Crystal	Symmetry	System	Functional	Calculated band gap [eV]	experiment
(100)-oriented monoclinic Bi2In3Ba2 surface	#12	17.3 Å thick layer	HSE12s	0.00	-
MgNaRbO2	-	(001) surface slab, ~9 Å thick, indexed on the ordered crystal's axes, outermost Rb replaced by Cs	HSEsol+SOC	2.77	-
monoclinic BiSb3Te6	#6	two-dimensional crystal, 2L	PBE0@PBE	1.30	bulk BiSb3Te6 (alloy, R-3m): band gap 0.17 eV (FTIR absorption edge)
(101)-oriented tetragonal Y4Mg5Ca surface	#123	11.1 Å thick layer	LDA	0.00	-
(010)-oriented monoclinic SnMg3SrN4 surface	#8	6.9 Å thick layer	r²SCAN+rVV10	0.48	-
(110)-oriented tetragonal Ga3RhSc4 surface	#123	7.0 Å thick layer	HSEsol	0.00	-
(110)-oriented tetragonal Ag2ClBr surface	#122	8.5 Å thick layer	PBEsol	1.66	-
(010)-oriented monoclinic V3Ti2Si4 surface	#14	9.6 Å thick layer	r2SCAN	0.00	-